{"compound": "Li2TaNbO6", "space_group": "R-3", "method": "PBE", "remark": "doubtful: it includes the strain energy of another functional's geometry", "formation energy [eV/atom]": -2.61}
{"compound": "tantalum dihydride", "space_group": "Fm-3m", "method": "r²SCAN", "volume [Å³/atom]": 7.7}
{"compound": "WTeSe", "system": "sheet, +2.25% biaxial strain in its plane", "method": "PET-OMat-S (machine-learned potential)", "lowest optical phonon at the zone centre (negative if imaginary) [cm⁻¹]": 74.59}
{"compound": "WTaS2Se2", "space_group": "P3m1", "system": "(0001)-plane biaxial strain: +0.5%", "method": "r2SCAN+D3(BJ)", "strain normal to the (0001) plane [%]": -0.131}
{"compound": "NbAs", "space_group": "I41md", "method": "PBEsol", "volume [Å³/atom]": 17.1, "observed": "volume 17.39 Å³/atom (diffraction)"}
{"compound": "VSnO4", "space_group": "Cmmm", "system": "+2.4% shear strain between [100] and [001]", "method": "PBEsol", "density of states within about 0.2 eV of the Fermi level [states/eV per atom]": 0.317, "spin polarisation near the Fermi level [%]": 99.99, "largest spin moment on one atom [μB]": 1.001, "energy relative to the unstrained cell [meV/atom]": 2.719, "shear stress [GPa]": 3.297}
{"compound": "WNbSi4", "space_group": "Amm2", "method": "PET-OMat-S (machine-learned potential)", "volume [Å³/atom]": 14.5}
{"compound": "Al2YLuO6", "space_group": "Pm", "method": "MACE-MPA-0 (machine-learned potential)", "lowest optical phonon at the zone centre (negative if imaginary) [cm⁻¹]": 77.79}
{"compound": "RuTiPb2O6", "space_group": "Pmm2", "system": "(001)-plane biaxial strain: -0.8%", "method": "vdW-DF-cx", "remark": "doubtful: the k-mesh, or the interpolation on it, may be too coarse", "density of states within about 0.2 eV of the Fermi level [states/eV per atom]": 0.399, "spin polarisation near the Fermi level [%]": 14.29}
{"compound": "Ru3Sr2BaO9", "space_group": "Cmmm", "system": "(100)-plane biaxial strain: -1.5%", "method": "SevenNet-l3i5 (machine-learned potential)", "volume [Å³/atom]": 12.7}
{"compound": "ordered W0.75Mo0.25O3", "space_group": "P4mm", "system": "(001)-plane biaxial strain: -2%", "method": "PBEsol", "strain normal to the (001) plane [%]": 2.166}
{"compound": "Fe2AuGa", "space_group": "P4/mmm", "system": "on the lattice of Re2AuGa", "method": "PBEsol", "mean distance to the nearest neighbour [Å]": 2.642, "mean distance from the Fe site to its 13 nearest neighbours [Å]": 2.810}
{"compound": "ZrTiSr2O6", "space_group": "P4/mmm", "method": "r²SCAN", "density [g/cm³]": 5.190, "mean distance to the nearest neighbour [Å]": 2.151, "lattice constant a [Å]": 5.688, "lattice constant c [Å]": 4.058, "mean distance from the Sr site to its 12 nearest neighbours [Å]": 2.853}
{"compound": "InLuTe2", "space_group": "I4/mcm", "method": "SevenNet-0 (machine-learned potential)", "lowest optical phonon at the zone centre (negative if imaginary) [cm⁻¹]": 15.92}
{"compound": "layered MoLiO2", "space_group": "R-3m", "method": "PBE", "remark": "doubtful: it includes the strain energy of another functional's geometry", "formation energy [eV/atom]": -1.83}
{"compound": "NiCo5Nb2Ti2", "space_group": "P4/mmm", "method": "SevenNet-0 (machine-learned potential)", "elastic constant C11 [GPa]": 186.6, "elastic constant C12 [GPa]": 188.0, "elastic constant C13 [GPa]": 167.0, "elastic constant C33 [GPa]": 197.6, "elastic constant C44 [GPa]": 46.08}
{"compound": "manganous sulfide", "space_group": "P63/mmc", "method": "PET-OMat-S (machine-learned potential)", "volume [Å³/atom]": 15.1, "observed": "MnS (F-43m): volume 21.95 Å³/atom (diffraction)"}
{"compound": "CuCNO", "space_group": "R3m", "method": "PBEsol", "formation energy [eV/atom]": -0.12}
{"compound": "Al6Ni3Rh2Pt", "space_group": "Pmm2", "system": "(100)-plane biaxial strain: +4.5%", "method": "PBEsol", "volume [Å³/atom]": 13.3}
{"compound": "ordered Ga0.125Al0.875As", "space_group": "C2/m", "system": "uniaxially strained by -2.25% along [100], zero transverse strain", "method": "WC", "density of states within about 0.4 eV of the Fermi level [states/eV per atom]": 0.202}
{"compound": "Co7MgO8", "space_group": "P3m1", "method": "PBE", "remark": "not the ground state", "formation energy [eV/atom]": -0.91}
{"compound": "BiNi2InSb2", "space_group": "R3m", "method": "PET-OMat-S (machine-learned potential)", "formation energy [eV/atom]": -0.08}
{"compound": "InScO3", "space_group": "C2/m", "method": "r²SCAN", "mean electron effective mass [m_e]": 0.44}
{"compound": "WS3", "space_group": "Pm-3m", "method": "PET-OMAD-S (machine-learned potential)", "remark": "without LO-TO splitting", "highest zone-center phonon frequency [cm-1]": 394}